DFT results

GaSb was studied in DFT (LDA), where its ΔE_f equals -0.13 eV/atom. In the lab, it shows a formation enthalpy of -45.91 kJ/mol, or -0.2379 eV/atom (298 K, tin solution calorimetry). Within DFT-r2SCAN, a neutral nitrogen vacancy in beta-Ca3Al2N4 is found to have a total magnetic moment difference (cell with one vacancy minus perfect cell) of 1 Bohr magnetons. Within r2SCAN+rVV10, CdZn4O5(312) [I-4] is found to have an E_vac − E_VBM (semilocal DFT) of 6.02 eV and a depth of the conduction band minimum below the vacuum level in semilocal DFT of 5.28 eV. Within r2SCAN+rVV10, KGaSb4 [Pnma] is found to have a bulk elastic modulus of 26 GPa. Mn6Ni16As7 [Fm-3m] was studied in DFT-r2SCAN (remark: the magnetic order is undecided), where its max. atomic moment equals 3.93 Bohr magnetons, its magnetization equals 0.84 T, its Fermi-level spin polarization magnitude equals 39 % and its energy of the lowest non-ferromagnetic order relative to the ferromagnetic state equals 3 meV per magnetic atom. Within DFT-HSE06, PbZrO4 [P2_1] is found to have a theoretical electronic band gap of 2.71 eV. Within DFT-r2SCAN, La27Ir17Ga [P1] is found to have an average volume per atom of 26.9 Å³/atom. The (121) surface of Sr2NiTaO6 [I4/m] was studied in DFT-r2SCAN, where its surface formation energy equals 1.21 J m⁻². An interstitial nickel atom in Ag2HgSiTeS3 [Cm] was studied in r2SCAN+rVV10, against HSE06's band edges, where its donor ionisation energy (E_C − E_D) equals 0.64 eV and its deepest defect transition level, from the nearer of the VBM and CBM equals 0.45 eV. Within DFT-r2SCAN, YCu3O4 [Pm-3n] is found to have a ΔE_f of -1.62 eV/atom. Within DFT-r2SCAN, Ca2Zn15Al2(10-11) [R-3m] (remark: on (10−11), next to Al, Ca and Zn) is found to have an energy barrier for dissociating gaseous N2 on the surface (r²SCAN) of 1.54 eV, a DFT-r2SCAN reaction barrier for N2 dissociation from the adsorbed molecular precursor of 1.81 eV, a TS energy for N2 bond scission calculated with the r2SCAN meta-GGA of 1.542 eV and a final-state energy for N2 dissociation onto adjacent sites (r2SCAN) of -0.44 eV. Within DFT-r2SCAN, Ca3Ni4Ge4N3 [I4/mmm] is found to have a lowest energy change on exchanging the positions of two dissimilar atoms of 2.09 eV. CuInSiTe4(110) [I-4] was studied in r2SCAN+rVV10, where its surface formation energy equals 0.61 J m⁻². Within DFT-r2SCAN, the (301) surface of La2MgSi2 [P4/mbm] is found to have a surface formation energy of 1.14 J m⁻². NdPdCd [P-62m] was studied in DFT-r2SCAN, where its average volume per atom equals 22.9 Å³/atom. Within DFT-r2SCAN, ScAl3C3(10-10) [P6_3/mmc] is found to have an ionization potential (IP) of 4.05 eV. Rb2MgSnTe4 [I-42m] was studied in DFT-HSE06, where its theoretical electronic band gap equals 1.81 eV. BiNi2ScO6 [R3] was studied in r2SCAN+U, where its theoretical electronic band gap equals 1.52 eV. Within DFT-r2SCAN, GaHf6N3 [P2_1/m] is found to have a calculated density of 12.85 g/cm^3, an energy relative to competing phases of 104 meV/atom, an atomization energy per atom of 6.80 eV/atom and a DOS(E_F) of 0.44 per eV per atom. Within DFT (LDA), Hf2MoC3 [P-3m1] is found to have a calculated density of 12.07 g/cm^3, an energy relative to competing phases of 82 meV/atom and a DOS(E_F) of 0.25 per eV per atom. Within the study of adsorption in HSE06+D4 (starting from r2SCAN's structures), Y2Ni2Ag(010) [Cmmm] is found to have a HSE06-D4 adsorption energy of OH of -1.87 eV, a Cl* adsorption energy ΔE_ads (hybrid DFT, HSE06+D4) of -2.70 eV and a HSE06-D4 adsorption energy of Cl relative to that of OH of -0.83 eV. Within DFT-r2SCAN, MnFeGa(10-13) [P6_3/mmc] is found to have a surface formation energy of 1.66 J m⁻². A neutral nitrogen vacancy in Sc7In3N2 [I4/mmm] (N-rich growth conditions) was studied in DFT-r2SCAN, where its ΔE_f equals 4.95 eV. Within DFT-HSE06, Sr6Nb2O11 [P1] is found to have a theoretical smallest direct band-gap energy E_g,dir of 5.12 eV. WBe8Ge7As16 [I-4] was studied in DFT-r2SCAN (remark: the magnetic order is undecided), where its total magnetic moment per atom equals 0.06 Bohr magnetons per atom. VFeSi [P-62m] was studied in DFT-r2SCAN, where its max. atomic moment equals 2.10 Bohr magnetons, its magnetization equals 0.00 T, its Fermi-level spin polarization magnitude equals 0.00 % and its energy of the lowest non-ferromagnetic order relative to the ferromagnetic state equals -77 meV per magnetic atom. Within DFT-r2SCAN, Y2NiAl4Si2 [I4/mmm] is found to have a calculated density of 4.13 g/cm^3, an energy relative to competing phases of -19 meV/atom, an atomization energy per atom of 4.72 eV/atom and a DOS(E_F) of 0.33 per eV per atom. Within DFT-r2SCAN, Sc4O(110) [Cmce] is found to have a work function φ of 3.36 eV. Within DFT-r2SCAN, HfRh6Al5 [Cmmm] is found to have a shear modulus μ of 78 GPa and a modulus of elasticity in tension of 209 GPa. Within DFT-r2SCAN, orthorhombic Ni2Si is found to have a spin polarization P of the electric current (P < 0 for minority spin) of 0.00 %, a ħω_p (minimum over directions) of 4.16 eV, an intraband plasma frequency maximised over crystal directions of 4.50 eV, a resistivity scaling figure of merit ρ_0 × λ of 11.6 10⁻¹⁶ Ω m², a product of bulk resistivity and mean free path along the most favourable axis of 10.5 10⁻¹⁶ Ω m² and a resistivity–mean free path product along the least favorable axis of 12.9 10⁻¹⁶ Ω m². MgVO3 [R-3] was studied in DFT-HSE06, where its average volume per atom equals 9.9 Å³/atom. Experiment gives MgVO3 (Cmmm) a volume of 13.88 Å³/atom (diffraction). An interstitial copper atom in Sr2GeO4 [Pna2_1] was studied in r2SCAN, against HSE06's band edges, where its donor ionisation energy (E_C − E_D) equals 1.35 eV, its acceptor CTL w.r.t. VBM equals 4.12 eV and its deepest defect transition level, from the nearer of the VBM and CBM equals 1.72 eV.